Calculated properties

DFT (PBEsol) predicts that the (010) surface plane of Al₃In₂As₅ (space group No. 8) (8.3 Å film) has a calculated minimum direct energy gap of 1.287 eV.

HSE06 hybrid DFT gives MoO2Cl2 (space group Cc) a calculated minimum direct energy gap of 3.221 eV.

HSE06 hybrid DFT gives BeCuGaSe3 (space group Cm) a calculated minimum direct energy gap of 1.823 eV.

sX-LDA predicts that the (10-10) surface of KBiS2 (space group P-3m1) (10.5 Å film) has a calculated minimum direct energy gap of 2.159 eV. Experiment gives bulk KBiS2 (alloy, Fm-3m) a band gap of 1.23 eV (diffuse reflectance).

HSE12s gives the (112̄0) surface plane of AuAgCa₂As₂ (space group No. 187) (6.6 Å film) a calculated minimum direct energy gap of 0.601 eV.

OFR2 predicts that the (101) surface of MgLa2P2 (space group P4/mbm) (10.6 Å film) (remark: doubtful: the gap is so narrow that the bands may be crossed or inverted) has a calculated minimum direct energy gap of 0.072 eV.

DFT-LDA gives HfIn₂Cl₂Br₄ (space group No. 12) a calculated minimum direct energy gap of 2.865 eV.

HSE06 hybrid DFT gives the (112̄0) surface plane of Pb₂SeTe (space group No. 160) (8.7 Å film) a calculated minimum direct energy gap of 1.949 eV. Experimentally, bulk PbSe0.5Te0.5 (alloy, Fm-3m) has a band gap of 0.3 eV (300 K, optical gap).

DFT (PBEsol) gives the (001) surface plane of ZnNaKSe₂ (space group No. 15) (5.4 Å film) a calculated minimum direct energy gap of 1.996 eV.

DFT-LDA gives the (010) surface plane of Al₂GaAs₂Sb (space group No. 44) (18.5 Å film) a calculated minimum direct energy gap of 1.029 eV.

MGGAC predicts that Ca₄Se₃ (space group No. 166) has a calculated minimum direct energy gap of 0.516 eV.

HISS gives the (110) surface of B2PAs (space group I-42d) (9.8 Å film) a calculated minimum direct energy gap of 2.389 eV.